First-principles data

Ag7NbS6 (Pc) was studied in HSE, where its mean atomic volume equals 22.1 A^3/atom. Measurements on Ag7NbS6 (Pc) find a volume of 20.50 Å³/atom (diffraction). KZnGa3P4 (R3m) (temperature: 300) was studied in HSE, where its lattice thermal conductivity along the c axis at room temperature (BTE, HSE06) equals 1.81 W/mK. Within r2SCAN+rVV10, the (1 1 0) facet of defect chalcopyrite HgAl2Te4 (remark: may be polar) is found to have a γ_surf of 0.54 J m-2. Within r²SCAN, the (1 1 1) facet of ordered Mg0.5Zn0.5Br2 (Cmcm) is found to have a γ_surf of 0.14 J m-2.